Computed values

compound; space group; case; theory; remark; result; measured
LaTeSe2O; P4/nmm; +2.25% biaxial strain in the (001) plane; r²SCAN; -; "length of lattice vector a 4.244 Å; lattice parameter c 13.69 Å; mass density 5.931 g/cc; mean nearest-neighbour distance 2.590 Å; shortest Se–neighbor distance in the first coordination shell 2.546 Å; distance from selenium to the furthest atom in its first coordination sphere 3.209 Å"; -
FeCo8; I4/mmm; -; SevenNet-l3i5 (machine-learned potential); -; V/N 11.0 Å³/atom; -
RuPt4NiSi4; Amm2; on the lattice of RuPt4NiGe4; PBEsol; -; "electronic density of states near the Fermi level (within about 0.2 eV) 0.498 states/eV per atom; G_H 54.75 GPa; isotropic Young's modulus in the Voigt–Reuss–Hill (VRH) scheme 146.4 GPa; Hill-averaged Poisson ratio 0.337; longitudinal sound velocity v_l (polycrystalline) 4.402 km s⁻¹; polycrystalline shear wave velocity 2.183 km s⁻¹"; -
Sc₃TiSn₂N₂; P3m1; -; r²SCAN; -; V/N 16.2 Å³/atom; -
Sb₃Ga₃N₅As; P3m1; -; SCAN+rVV10; -; electronic density of states near the Fermi level (within about 0.4 eV) 0.214 states/eV per atom; -
Fe₄InGaN₂; P6̄m2; -; r²SCAN; doubtful; bulk modulus K 165 GPa; -
NaLi3O4; P1; P1 order; TASK; doubtful; hole effective mass (harmonic mean over directions) 3.493 m₀; -
Y₂Zn₂Pb; P4/mbm; -; r²SCAN; -; V/N 23.2 Å³/atom; -
Au₄AgSb; Cmmm; -; HSE06; -; V/N 18.9 Å³/atom; -
N; P1̄; +1.5% uniaxial strain along [010], other dimensions held; HSE06+D3(BJ); -; theoretical energy band gap 8.94 eV; N2 (Pa-3): optical gap = 8.5 eV (film, 6 K, VUV absorption)
Zr3GeO8; I-42m; -; MACE-MPA-0+D3(BJ) (machine-learned potential); -; V/N 11.2 Å³/atom; volume = 10.91 Å³/atom (diffraction)
ZrTiO4; P2/c; -3% biaxial strain in the (010) plane, other dimensions held; mBJ; -; theoretical E_g^dir 4.377 eV; unstrained ZrTiO4 (alloy, Pbcn): band gap = 3.65 eV (diffuse reflectance at room temperature)
NbW4Mo5; P4/mmm; -; r2SCAN+rVV10; -; theoretical energy band gap 0.00 eV; -
CsCl-type MgO; -; -; rSCAN; -; V/N 9.0 Å³/atom; MgO (Fm-3m): volume = 9.44 Å³/atom (diffraction)
Y2S2Te; I4/mmm; -; M06; -; theoretical energy band gap 1.80 eV; -
C₁₂H₁₂Sb₂S₂; P1̄; at 3 GPa; HSE12s; -; theoretical energy band gap 1.58 eV; -
Hf₄SnC₃; P6₃/mmc; -; HSE06; -; electronic density of states near the Fermi level (within about 0.4 eV) 0.199 states/eV per atom; -
PdNi2Co2In; P3m1; -; WC; -; magnetic moment per atom 0.63 μB/atom; -
PtAl; R3̄m; -; r2SCAN+rVV10; -; theoretical energy band gap 0.00 eV; PtAl (P213): band gap = 0 eV (a metal, no gap)
Ba₆SbP₅; P31m; -; GAM; -; average electron effective mass 0.40 m₀; -
Mg; I4/mmm; -; MEAM (force field); doubtful: it relaxed to a cell whose proportions differ from the given one's by over 8%; bulk modulus K 38 GPa; Mg (P63/mmc): bulk modulus = 35.4 GPa (300 K)
Cu3Mg; Pm-3m; -; HSE06; doubtful; average v_F 13.96 10⁵ m/s; -
ZrHfSiGe; Pmmm; -; MACE-MPA-0 (machine-learned potential); without LO-TO splitting; highest Γ-point phonon frequency 300 cm^-1; -
Ni₆Ga₂Cd; C2/m; -; PBEsol; -; E_f -0.12 eV/atom; -
Sc₃CuO; Cmcm; at 3 GPa; r²SCAN; -; "length of lattice vector a 3.272 Å; b lattice parameter 11.19 Å; lattice parameter c 8.594 Å; mass density 4.525 g/cc; mean nearest-neighbour distance 2.331 Å; shortest Cu–neighbor distance in the first coordination shell 2.679 Å"; -
CTe₂; Pbcn; -0.8% biaxial strain in the (001) plane; HSE06+D3; -; "theoretical E_g^dir 1.529 eV; hole effective mass (harmonic mean over directions) 0.470 m₀; elastic strain energy 0.115 meV atom⁻¹; mean in-plane stress (negative in compression) -0.061 GPa"; -
UGa; P6̄m2; -; HSE06; -; "electronic density of states near the Fermi level (within about 0.4 eV) 0.718 states/eV per atom; spin polarization ratio near the Fermi energy 12.70 %"; -
YNiSb; F-43m; +0.8% biaxial strain in the (001) plane; PBEsol; -; V/N 20.8 Å³/atom; unstrained YNiSb (F-43m): volume = 20.96 Å³/atom (diffraction)
In2Al5As4Sb3; R3m; +1.5% uniaxial strain along [0001], other dimensions held; r²SCAN; -; "elastic strain energy 2.312 meV atom⁻¹; uniaxial stress σ (positive in tension) 1.797 GPa"; -
NaSrPbNbO₆; F4̄3m; -; PBEsol; -; "min. optical phonon freq. at Γ (imag. as negative) -163.9 cm^-1; average ε_∞ 5.280; n_avg (long-wavelength limit, mean over directions) 2.298; extraordinary minus ordinary refractive index 0.000"; -
PrCuO₃; R3̄c; +3.38% shear strain between [11-20] and [0001]; PET-OMat-S (machine-learned potential); -; "elastic strain energy 2.920 meV atom⁻¹; stress in shear 2.389 GPa"; -
KScSe₂; P3m1; -; PBEsol; -; V/N 27.7 Å³/atom; -